Simulation summary

* wurtzite ZnTe in P63mc, No. 186, (10-10) slab, t_film = 3.8 Å: PW91 VBM depth below vacuum 5.48 eV; vs measured: ZnTe (F-43m): ionisation energy 5.79 eV
* IrCoCu2Al4 in Cmm2, No. 35, Vac_{Al} (q = 0) (site 3 of 3), supercell of 32 atoms: r2SCAN density of states within about 0.4 eV of the Fermi energy 0.256 states/eV per atom
* LiSi2N3 in Cmc21, No. 36: PET-MAD-S 1.6 (machine-learned potential) mean atomic volume 9.7 A^3/atom
* Ca2ZnN2 in I4/mmm: PBEsol mean atomic volume 15.7 A^3/atom; vs measured: volume 16.26 Å³/atom (diffraction)
* delta-TiH2 in Fm-3m, neutral Ti vacancy, 48-atom cell: PBEsol density of states within about 0.4 eV of the Fermi energy 0.419 states/eV per atom
* NbSi2 in P3212, neutral H interstitial, 27-atom cell, Nb-rich: PBEsol defect formation enthalpy ΔHf 0.56 eV
* CsNC in Amm2, No. 38, (010) slab, t_film = 14.4 Å: HSE06 calculated min. direct gap 6.260 eV
* Ti5NiPd2Si8 in Pm, No. 6: WC (remark: doubtful: it includes the strain energy of another functional's geometry) alloy formation enthalpy from the Pm parent compounds Ti5Pd3Si8 and Ti5Ni3Si8 10.77 meV per atom
* ordered Ta0.5Nb0.5W6 in Cmmm, No. 65: PBE average distance between Nb and its 8 nearest neighbours 2.801 Å
* Mo12CoPtAl2 in Fm-3, No. 202: PBE mean atomic volume 15.2 A^3/atom
* PtCu4 in Immm, No. 71, (001) slab, t_film = 6.5 Å: r2SCAN surface formation energy 1.96 J/m2
* AgCuIn4 in I422: AM05 (remark: doubtful: it includes the strain energy of another functional's geometry) ΔEf 0.01 eV per atom